DFT results

r2SCAN+rVV10 gives CrSbO₃ (space group R3c) a largest atom-resolved magnetic moment of 2.34 Bohr magnetons, a saturation magnetic polarisation Js of 0.00 T and an energy of the lowest non-ferromagnetic order relative to the ferromagnetic state of -10 meV per magnetic atom.
r2SCAN+U gives Rb₂CoF₅ (space group P4/mmm) a largest atom-resolved magnetic moment of 3.10 Bohr magnetons, a saturation magnetic polarisation Js of 0.00 T and an energy of the lowest non-ferromagnetic order relative to the ferromagnetic state of -59 meV per magnetic atom.
r2SCAN+rVV10 gives CrGe₃Te₂ (space group R3̄m) (remark: the magnetic order is undecided) a largest atom-resolved magnetic moment of 3.15 Bohr magnetons, a saturation magnetic polarisation Js of 0.23 T, a magnitude of the spin polarisation P at the Fermi energy of 54 % and an energy of the lowest non-ferromagnetic order relative to the ferromagnetic state of 0.3 meV per magnetic atom.
HSE06 gives CdI2-type vanadous chloride (space group P3̄m1) a largest atom-resolved magnetic moment of 2.49 Bohr magnetons and a saturation magnetic polarisation Js of 0.00 T.
r2SCAN gives Zr₂Si (dizirconium silicide) (space group Pnma) (remark: the magnetic order is undecided) a largest atom-resolved magnetic moment of 0.19 Bohr magnetons, a saturation magnetic polarisation Js of 0.00 T, a magnitude of the spin polarisation P at the Fermi energy of 0.0 % and an energy of the lowest non-ferromagnetic order relative to the ferromagnetic state of 0.0 meV per magnetic atom.
r2SCAN predicts that ZnCr2S4 (space group Imma) (remark: the magnetic order is undecided) has a largest atom-resolved magnetic moment of 2.79 Bohr magnetons, a saturation magnetic polarisation Js of 0.56 T, a magnitude of the spin polarisation P at the Fermi energy of 99 % and an energy of the lowest non-ferromagnetic order relative to the ferromagnetic state of 3 meV per magnetic atom. In the lab, ZnCr2S4 (Fd-3m) shows a saturation moment per atom of 0.8571 μB (single crystal, in a saturating field, 1.5 K, pulsed-field magnetisation).
r2SCAN gives AgCuF₄ (space group P2₁/c) a largest atom-resolved magnetic moment of 0.68 Bohr magnetons, a saturation magnetic polarisation Js of 0.00 T and an energy of the lowest non-ferromagnetic order relative to the ferromagnetic state of -30 meV per magnetic atom.
HSE06 gives Mn₂FeCl₆ (space group Pnnm) a largest atom-resolved magnetic moment of 4.48 Bohr magnetons, a saturation magnetic polarisation Js of 0.00 T and an energy of the lowest non-ferromagnetic order relative to the ferromagnetic state of -34 meV per magnetic atom.